DFT results

vdW-DF-cx run on rhombohedral SnBiSbTe4 (No. 160), isolated sheet, 1-layer finished: formation energy = -0.17 eV per atom
GGA-PBE run on tetragonal ordered Sn0.75Ge0.25 (No. 122) finished: formation energy = 0.10 eV per atom
r²SCAN run on tetragonal RhNiAl2 (No. 123) finished: formation energy = -0.91 eV per atom
PBEsol+D3(BJ) run on rhombohedral InGaNSb (No. 160) (remark: doubtful: it includes the strain energy of another functional's geometry) finished: formation energy = 0.10 eV per atom
r²SCAN run on ilmenite CdTiO3 finished: formation energy = -2.57 eV per atom [expt.: formation enthalpy = -2.551 eV/atom (298 K, Barin's thermochemical tables)]
GGA-PBEsol run on monoclinic ordered NiGe0.5Si0.5 (No. 11) (remark: doubtful: it includes the strain energy of another functional's geometry) finished: formation energy = -0.47 eV per atom
GGA-PBEsol run on orthorhombic ordered Ge0.5Si0.5O2 (No. 65) finished: formation energy = -2.22 eV per atom
GGA-PBE run on rhombohedral PbCdSSe (No. 160) finished: formation energy = -0.52 eV per atom
MACE-MPA-0+D3(BJ) (machine-learned potential) run on triclinic ordered Sn0.5Ge0.25Si0.25O2 (No. 2) finished: formation energy = -2.11 eV per atom
r²SCAN run on TlInI2, isolated sheet (remark: doubtful: it includes the strain energy of another functional's geometry) finished: formation energy = -0.70 eV per atom
GGA-PBEsol run on orthorhombic TiMoSi4 (No. 22) finished: formation energy = -0.61 eV per atom
r²SCAN run on monoclinic Mg6SeSTe4 (No. 12) (remark: doubtful: it includes the strain energy of another functional's geometry) finished: formation energy = -1.14 eV per atom
GGA-PBE run on trigonal PtAsBr (No. 156), isolated sheet, 1-layer (remark: doubtful: it includes the strain energy of another functional's geometry) finished: formation energy = -0.32 eV per atom
GGA-PBEsol run on cubic ordered TiNiSi0.25Ge0.75 (No. 215) finished: formation energy = -0.76 eV per atom
GGA-PBE run on orthorhombic ordered Mg0.5Zn0.5O (No. 26) finished: formation energy = -2.06 eV per atom
MACE-MPA-0 (machine-learned potential) run on orthorhombic ordered Hg0.25Mg0.25Zn0.5S0.5Se0.5 (No. 46) finished: formation energy = -0.72 eV per atom
MACE-MPA-0 (machine-learned potential) run on monoclinic ordered PbS0.8Se0.2 (No. 12) finished: formation energy = -0.55 eV per atom
LDA+SOC run on trigonal ordered In0.375Ga0.625Te0.25Se0.25S0.5 (No. 156) (remark: doubtful: it includes the strain energy of another functional's geometry) finished: formation energy = -0.46 eV per atom
PBE+D3(BJ) run on orthorhombic ScNbN2Br2 (No. 25), isolated sheet, 1-layer finished: formation energy = -1.45 eV per atom
GGA-PBEsol run on monoclinic ordered AgAlSe0.5S1.5 (No. 5) finished: formation energy = -0.71 eV per atom
PBE+D3(BJ) run on rhombohedral GaBAsSb (No. 160) (remark: doubtful: it includes the strain energy of another functional's geometry) finished: formation energy = 0.08 eV per atom
GGA-PBEsol run on 1T-RhTe2 (remark: doubtful) finished: formation energy = -0.41 eV per atom
BLYP run on rhombohedral Cd2PCl (No. 160) (remark: doubtful: it includes the strain energy of another functional's geometry) finished: formation energy = -0.46 eV per atom
PET-MAD-S 1.6 (machine-learned potential) run on monoclinic Cu3Al4 (No. 12) finished: formation energy = -0.11 eV per atom
LDA run on Ge6TeS5, sheet finished: formation energy = -0.17 eV per atom
PBEsol+D3(BJ) run on cubic ordered ZnTe0.75Se0.25 (No. 215) finished: formation energy = -0.22 eV per atom
GGA-PBEsol run on Fe2RhCo (P4/mmm) finished: formation energy = 0.00 eV per atom
GGA-PBEsol run on tetragonal Fe5Co4Ni (No. 123) finished: formation energy = 0.00 eV per atom
GGA-PBE run on tetragonal CoNiPt2 (No. 139) (remark: doubtful: it includes the strain energy of another functional's geometry) finished: formation energy = -0.08 eV per atom
PET-OMat-S (machine-learned potential) run on TaWS4 (Cm) (remark: doubtful: it includes the strain energy of another functional's geometry) finished: formation energy = -0.91 eV per atom
GGA-PBEsol run on monoclinic ordered Sn0.25Si0.75 (No. 11) finished: formation energy = 0.15 eV per atom
GGA-PBE run on In2Ga6P6AsSb (Cm) finished: formation energy = -0.29 eV per atom